Computed values

HSE predicts that an isolated sheet of Pt4Te3SSe4 has a theoretical energy gap of 1.62 eV.
Experimentally, WS2 (P63/mmc) has an optical gap of 1.98 eV (nanostructure, 1 layer, room-temperature photoluminescence). r2SCAN+D3(BJ) predicts that an isolated sheet of 2H-WS2 in P63/mmc, no. 194 (2 ML) has a theoretical energy gap of 1.54 eV.
Experimentally, Ti (Im-3m) has a band gap of 0 eV (β (bcc), metallic, no gap). optB88-vdW predicts that Ti in Im-3m, no. 229 has a theoretical energy gap of 0.00 eV.
Experimentally, Ba2ZrTiO6 (alloy, Pm-3m) has a band gap of 3.3 eV (diffuse reflectance). PW91 gives Ba2ZrTiO6 in P4mm, no. 99 a theoretical energy gap of 2.30 eV.
When AlN (F-43m) is measured, the band gap is 5.4 eV (zincblende, 298 K). rSCAN predicts that cubic AlN in F-43m, no. 216 has a theoretical energy gap of 3.95 eV.
WC predicts that Mo2CuNiAl8 in P4/mmm, no. 123 has a theoretical energy gap of 0.00 eV.
In experiments on bulk CaSe (NaCl structure, Fm-3m), the band gap is 3.85 eV (2 K, indirect, X-Gamma). HSE predicts that the (110) face of rock salt CaSe (8.4 Å thick layer) has a theoretical energy gap of 2.89 eV.
Experiment gives bulk Bi (R-3m) a smallest direct gap of 0.01 eV (semimetal, gap at L point, approximate). GGA-PBE predicts that the (11-20) face of Bi-I (11.3 Å thick layer) has a theoretical energy gap of 0.00 eV.